Calculated properties

Formula & Symmetry & System & Method & Remark & Result & lab value \\
\hline
Mn3SbTe2 & Cm & - & DFT (r2SCAN) & - & shear modulus of elasticity 8 GPa; Young's modulus (Y) 22 GPa & - \\
VCoAlB6 & Pbam & - & DFT (r2SCAN) & - & ρ 4.61 g/cm3; energy above the lowest-energy combination of other phases 164 meV/atom; cohesive energy E$_{c}$ 5.78 eV atom⁻¹; DOS at the Fermi level 0.35 per eV per atom & - \\
GaAuTe$_{2}$ & Ibam & - & DFT (r2SCAN) & - & mean atomic volume 30.5 Å3/atom & - \\
InZnCsAs$_{2}$ & Cccm & - & HSE06+D3 & - & mean atomic volume 26.6 Å3/atom & - \\
VRb$_{2}$CsTe$_{4}$ & Cmc2$_{1}$ & - & Boltzmann equation in r2SCAN+rVV10 & - & wave-like tunneling fraction of the lattice thermal conductivity at room temperature from r2SCAN with van der Waals corrections 32 %; max/min LTC anisotropy at room temperature (DFT-r2SCAN + BTE) 1.30; minimum principal component of κ$_{ph}$(300 K) from the BTE at the r²SCAN level 0.30 W/m-K; mean relative phonon linewidth at room temperature (dispersion-corrected r2SCAN) 5.1 %; isotropic average of the lattice thermal conductivity tensor at room temperature (Boltzmann transport, r2SCAN meta-GGA) 0.33 W/m-K & - \\
Co$_{3}$B & Pnma & - & DFT (r2SCAN) & - & mean atomic volume 9.2 Å3/atom & volume 9.54 Å³/atom (diffraction) \\
MgP$_{4}$ & P2$_{1}$/c & - & hybrid DFT (HSE06) & - & aa component of the lattice thermal conductivity tensor at room temperature (phonon Boltzmann equation, DFT-HSE06) 6.74 W/m-K; b-axis lattice thermal conductivity at room temperature (HSE06, phonon BTE) 7.89 W/m-K; BTE-predicted c-direction phonon thermal conductivity κ$_{ph}$ at room temperature in HSE06 9.03 W/m-K; phonon MFP at 50% of cumulative κ$_{L}$ at room temperature from the HSE06 Boltzmann transport equation 48.9 nm; average isotopically pure lattice thermal conductivity at room temperature (BTE, HSE06) 7.85 W/m-K; proportion of heat-carrying phonon scattering due to 4-phonon interactions at room temperature (Peierls-Boltzmann equation, HSE06 hybrid functional) 10.0 % & - \\
perovskite KCuF3 & I4/mcm & - & DFT (r2SCAN) & - & K$_{0}$ 63 GPa & - \\
Th$_{4}$Sm$_{2}$LaN$_{7}$ & R-3m & - & DFT (r2SCAN) & 4f levels left out & calculated band gap 0.00 eV & - \\
Si$_{3}$C$_{2}$ & I4$_{1}$/amd & - & r2SCAN+rVV10 & - & bandwidth of hyperbolic dispersion 0.38 eV; metric chroma (C*) 24; CIELAB lightness 59; a* 9; b* (yellowness/blueness) 22; lowest principal plasma energy 2.72 eV & - \\
Fe4N & I4/mmm & - & DFT (r2SCAN) & - & magnetic moment per atom 2.20 Bohr magnetons per atom & Fe4N (Pm-3m): saturation moment per atom 1.8 μB \\
FeCoAg$_{2}$O$_{4}$ & R-3m & gap: own, wavelength: 193, thickness: 500 & r2SCAN+U with independent particles and r2SCAN+U's gap, at long wavelengths & - & static refractive index in the independent-particle approximation 2.81; long-wavelength birefringence in the independent-particle approximation 0.159 & - \\
WTl$_{4}$O$_{5}$ & I4 & - & r2SCAN+rVV10 & - & magnetic moment per atom 0.00 Bohr magnetons per atom & - \\
CoFe2TcO6 & R3 & - & r2SCAN+U & - & shear modulus of elasticity 82 GPa; Young's modulus (Y) 218 GPa & - \\
CuIrO2 & R-3m & - & hybrid DFT (HSE06) & - & mean atomic volume 12.2 Å3/atom & - \\
Y$_{2}$Ca$_{2}$TeSe$_{3}$ & R-3m & - & DFT (r2SCAN) & - & K$_{0}$ 61 GPa & - \\
PtTe$_{5}$ & P-3m1 & - & r2SCAN+rVV10 & - & mean atomic volume 28.6 Å3/atom & - \\
Nb$_{2}$O$_{3}$F$_{3}$ & I2$_{1}$3 & - & DFT (r2SCAN) & - & magnetic moment per atom 0.12 Bohr magnetons per atom & - \\
ZrTaMn2Ni4Sb4 & I-4 & - & DFT (r2SCAN) & - & highest magnetic moment on any atom 4.16 μB; saturation magnetic polarisation J$_{s}$ 0.50 T; absolute spin polarisation at the Fermi level 35 %; energy gain of the FM state over the most stable alternative spin configuration 8 meV per magnetic atom & - \\
Bi$_{2}$ZnCdLi$_{2}$ & P-4m2 & - & r2SCAN+rVV10 & - & mean atomic volume 24.6 Å3/atom & - \\
K$_{2}$Hf$_{3}$O$_{8}$ & P2$_{1}$/m & (100) facet & DFT (r2SCAN) & - & valence band maximum below the vacuum level 3.83 eV & - \\
Li$_{2}$GeSe$_{3}$ & Pmmn & - & DFT (r2SCAN) & - & mean atomic volume 25.4 Å3/atom & - \\
Cr$_{3}$VN & P4/nmm & - & DFT (r2SCAN) & - & highest magnetic moment on any atom 2.35 μB; saturation magnetic polarisation J$_{s}$ 0.00 T; absolute spin polarisation at the Fermi level 0.00 %; energy gain of the FM state over the most stable alternative spin configuration -153.2 meV per magnetic atom & - \\
Ta2Ru4CdSn & I41/amd & - & r2SCAN+rVV10 & - & ρ 13.24 g/cm3; energy above the lowest-energy combination of other phases -46 meV/atom; cohesive energy E$_{c}$ 6.40 eV atom⁻¹ & - \\
NaSn2N2 & R-3m & - & r2SCAN+rVV10 & - & mean atomic volume 15.5 Å3/atom & - \\
TaRu3C & Pm-3m & (111) surface & r2SCAN+rVV10 & - & E$_{vac}$ − E$_{F}$ 5.18 eV & - \\
Cu$_{5}$Te$_{4}$ & P4mm & - & DFT (r2SCAN) & - & rms electron velocity at the Fermi level 5.45 10⁵ m/s; a-axis plasma energy ħω_p 4.53 eV; ω$_{p}$ (E ∥ b) 4.53 eV; plasma energy along the c direction 2.40 eV & - \\
tungstenite (WS$_{2}$) & P6$_{3}$/mmc & - & r2SCAN+rVV10 & - & formation enthalpy -0.92 eV atom⁻¹ & formation enthalpy -259.4 kJ/mol, or -0.8962 eV/atom (hexagonal, 298 K) \\
Nb$_{2}$BaO$_{6}$ & Pbam & - & hybrid DFT (HSE06) & - & calculated direct band gap 4.62 eV; bandgap calculated with spin–orbit coupling (SOC) 4.09 eV & Nb2BaO6 (C2221): band gap 3.84 eV (powder, diffuse reflectance) \\
Zn$_{5}$MgCs$_{4}$Te$_{8}$ & C2 & - & DFT (r2SCAN) & - & calculated direct band gap 2.35 eV & - \\
NaAgSb2 & P212121 & - & strained cells' levels (r2SCAN, without spin-orbit coupling) & - & electron deformation potential 1.0 eV & - \\
AuCl & P42/ncm & - & DFT (r2SCAN) & - & formation enthalpy -0.31 eV atom⁻¹ & AuCl (I41/amd): formation enthalpy -34.7 kJ/mol (298.15 K) \\